First-principles data

formula, symmetry, case, experiment, functional, cell volume per atom [A^3/atom]
GaAl3N4, "P-43m, no. 215", P = 10 GPa, -, r2SCAN, 10.2
CdSiP2, I-42d, at 0.5 GPa, -, r2SCAN, 21.1
ZrMo2NbN4, P4/mmm, -, -, r2SCAN, 10.7
Zr2PdIrCu2In2, "P-4m2, no. 115", -, -, r2SCAN, 17.0
diniobium carbide, "P-3m1, no. 164", +2.4% biaxial strain parallel to (10-10), -, MS-B86bl, 14.4
CdZnO2, "R3m, no. 160", -, -, PET-OMat-S (machine-learned potential), 14.6
MgHgBe2Te4, "P3m1, no. 156", -, -, PBEsol, 27.6
ZnAl2SnO6, "P-3m1, no. 164", +0.8% biaxial strain parallel to (0001), -, r2SCAN+D3(BJ), 11.1
IrSn2, "Fm-3m, no. 225", -, volume 21.22 Å³/atom (diffraction), TM, 21.2
alpha-tantalum hemicarbide, -, -, "volume 13.77 Å³/atom (293 K, diffraction)", HSE06, 13.7
ScInGa2N4, "P2/m, no. 10", -, -, PBEsol, 10.6
Ru2PdPtO8, "Immm, no. 71", -, -, SevenNet-0 (machine-learned potential), 11.1
Hf2Mo, Cmcm, -, -, HSE06, 20.0
Ag8BC3, "Pm-3m, no. 221", -, -, r2SCAN, 14.6
Ga2AlN3, "Imm2, no. 44", -, -, PET-OMAD-S (machine-learned potential), 11.1
MgZnSb2O7, "C2, no. 5", -, -, LDA, 13.4